Computed values

Task: estimate the TPSS result for TaReS2Se2 [P3m1] (remark: doubtful: it includes the strain energy of another functional's geometry).
Answer: formation energy from the elements -0.54 eV atom⁻¹

Q: What does PET-MAD-S 1.6+D3(BJ) (machine-learned potential) give for Ag2In2SeTe3 [C2, #5]?
A: The GH is 11.44 GPa and the VRH-averaged elastic modulus E is 31.56 GPa.

Task: estimate the DFT (LDA) result for HfSnO4 [P21/c, #14] (remark: doubtful: it includes the strain energy of another functional's geometry).
Answer: total-energy difference E − E_R-3m -80.08 meV/atom

Task: estimate the optB86b-vdW result for δ-AuSn [P63/mmc].
Answer: V/N 23.2 A^3/atom
Measurements on it find a volume of 22.35 Å³/atom (diffraction).